Within r2SCAN+U, tetragonal Rb$_3$CuO$_2$ (P4$_1$2$_1$2) is found to have a calculated density of 4.17 g/cc and a formation energy with respect to competing phases of 8 meV atom⁻¹. hexagonal Cu$_3$Sn (P6$_3$/mmc) was studied in r²SCAN, where its net spin moment equals 0.0 μB per atom. Within r2SCAN+U, monoclinic Mn$_2$HF$_3$ (P2/m) is found to have a net spin moment of 0.0 μB per atom. Within r2SCAN+rVV10, tetragonal ThOTe (P4/nmm) is found to have a calculated density of 9.58 g/cc, a formation energy with respect to competing phases of -97 meV atom⁻¹ and an E$_{coh}$ of 6.84 eV atom⁻¹. In the lab, ThOTe (P4/nmm) shows a density of 9.72 g/cm³ (PbFCl type, X-ray density, X-ray diffraction). Within optB86b-vdW, rhombohedral Pb$_3$As$_2$ (R$\bar{3}$m) is found to have a heat of formation of 0.0 eV atom⁻¹. Within r²SCAN, Cd3Ni2InO6 (C2/m) is found to have a maximum local magnetic moment of 1.56 Bohr magnetons, a magnetization of 0.29 T, an absolute spin polarisation at the Fermi level of 70 % and an energy by which FM order is favored over the best competing order of 5 meV per magnetic atom. Within r2SCAN+rVV10, tetragonal Zr$_3$TiO$_8$ (I$\bar{4}$2m) is found to have a calculated density of 5.66 g/cc, a formation energy with respect to competing phases of 18 meV atom⁻¹ and an E$_{coh}$ of 7.48 eV atom⁻¹. Within r2SCAN+rVV10, rhombohedral PbBi$_2$Se$_4$ (R$\bar{3}$m) (no spin) is found to have a heat of formation of -0.5 eV atom⁻¹. Within PBEsol, orthorhombic Ti$_4$VB$_2$S$_2$ (Cmce) is found to have a heat of formation of -1.1 eV atom⁻¹. Within G0W0 from r2SCAN, with spin-orbit coupling where it matters, averaged at 300 K, over all directions, 4H-SiC (P63mc) is found to have an average effective mass of holes in one-shot GW of 1.24 m_e. As measured, it has a hole mass of 1 m_e (4H, 300 K). tetragonal Tl$_2$SbTe (P4/mmm) was studied in r²SCAN, where its heat of formation equals 0.0 eV atom⁻¹. Within r2SCAN's bands fitted to HSE06's (with spin-orbit coupling), rhombohedral SnGeTe$_2$ (R3m) (temperature: 600, bands: hse06, carriers: electrons, doping: 19) is found to have an E$_g$ used (HSE06+SOC) of 0.46 eV. Ga2Ge3O9 (Cm) (temperature: 300) was studied in HSE06, where its BTE-predicted c-direction phonon thermal conductivity κ$_{ph}$ at 300 K in HSE06 equals 15.81 W m-1 K-1. Within LDA, tetragonal Ca$_4$NiO$_3$ (P4mm) is found to have a calculated density of 3.85 g/cc, a formation energy with respect to competing phases of 120 meV atom⁻¹ and a D(E$_F$) of 0.09 per eV per atom. tetragonal NdZn$_2$Al$_2$ (I4/mmm) was studied in r²SCAN, where its atomic volume equals 19 Å^3/atom. orthorhombic Ti$_2$GeO$_6$ (Pbcn) was studied in r²SCAN, where its net spin moment equals 0.0 μB per atom. cubic Na$_2$WO$_4$ (gap: G0W0) was studied in G0W0 from r2SCAN, where its minimum vertical gap from one-shot GW before the excitonic correction equals 7.91 eV. Within r²SCAN, the (110) surface of Li2Ti3Pd2AuIn3 (Imm2) is found to have an electron work function of 3.3 eV. V3BN (Pnma) was studied in r²SCAN, where its atomic volume equals 10 Å^3/atom. cubic CoIr$_2$Se$_4$ (Fd$\bar{3}$m) was studied in r²SCAN, where its maximum local magnetic moment equals 2.18 Bohr magnetons, its magnetization equals 0.00 T and its energy by which FM order is favored over the best competing order equals -93 meV per magnetic atom. rhombohedral PtS$_2$ (R$\bar{3}$m) was studied in r2SCAN+D4, where its heat of formation equals -0.4 eV atom⁻¹. In the lab, PtS2 (P-3m1) shows a formation enthalpy of -110 kJ/mol (298 K, thermochemical tables). Within PBEsol, monoclinic BaThN$_4$ (C2) is found to have a heat of formation of -0.9 eV atom⁻¹. WO3 (P31m) was studied in DD-r2SCANH with spin-orbit coupling, where its bandgap difference (lowest direct − fundamental, DD-r2SCANH) equals 0.58 eV. Within r2SCAN+D4, monoclinic Se$_6$O$_{11}$F$_2$ (C2) is found to have a computed bandgap of 4.1 eV.